Computed values

WMoN2 (tungsten molybdenum nitride) (P3m1), (11-20) facet, film thickness 5.9 Å; DFT (PBE); IP: 4.13 eV
AgAu2 intermetallic (Immm), (010) facet, film thickness 8.2 Å; DFT (PBEsol); work function Φ: 4.88 eV
CrTaO4 (chromium tantalum oxide) (I41md), (110) facet, film thickness 4.6 Å; DFT (PBEsol); total magnetic moment per atom: 0.50 Bohr magnetons per atom
NbWS2Se2 (P3m1), neutral S-on-W antisite, vs. pure elements, 24 atoms/cell; PBE+D3(BJ); formation energy: 5.21 eV
ZrTiO4 (I-4m2); DFT (PBE); heat of formation: -3.20 eV/atom; vs expt.: ZrTiO4 (alloy, Pbcn): formation enthalpy = -2024 kJ/mol (298.15 K, oxide-melt solution calorimetry)
SrCaSi4 (strontium calcium silicide) (P2/c); SCAN (remark: doubtful: it includes the strain energy of another functional's geometry); enthalpy of mixing ΔH_mix from the I41/amd end members SrSi2 and CaSi2: 7.156 meV/atom
monoclinic K2SnBr6; DFT (r2SCAN); calculated width of the largest electronic gap close to E_F: 2.853 eV; calculated highest occupied to lowest unoccupied eigenvalue gap: 2.221 eV
hexagonal InGaO3 (P63/mmc), (10-10) surface, 11.5 Å film; PBEsol+D3(BJ); electron affinity: 5.10 eV
Ti4C3N (Pm-3m); PET-OMAD-S (machine-learned potential); isotropic aggregate V_S: 5.696 km s⁻¹; Debye characteristic temperature from elastic data: 881.0 K
InGaSe2 (indium gallium selenide) (P3m1), two-dimensional structure, 1L; PBE+D3(BJ) (remark: doubtful); IP: 6.05 eV
1T-TaS2, two-dimensional structure, 5-layer; r2SCAN+D3(BJ); average nearest-neighbor distance: 2.464 Å; vertical height h between the lowest and highest atoms: 26.80 Å; average interlayer distance d: 5.942 Å
β-GaTe; SevenNet-0 (machine-learned potential) (remark: doubtful: it includes the strain energy of another functional's geometry); heat of formation: -0.37 eV/atom; vs expt.: GaTe (C2/m): formation enthalpy = -78.8 kJ/mol (298 K, calorimetry)
HfVN2 (hafnium vanadium nitride) (P-6m2); DFT (PBEsol); electronic density of states near the Fermi level (within about 0.4 eV): 0.602 states/eV per atom
LiSbO2 (P4mm), sheet, 2 layers; DFT-LDA (remark: doubtful); IP: 4.77 eV
GaAs (gallium arsenide), neutral Ga-on-As antisite, As-rich limit, 32-atom supercell; DFT (PBEsol); formation energy: 2.71 eV
InAlO3 (indium aluminum oxide) (R32), neutral native O interstitial, vs. pure elements, 40 atoms/cell; PBEsol+D3 (remark: doubtful: it includes the strain energy of another functional's geometry); formation energy: 1.27 eV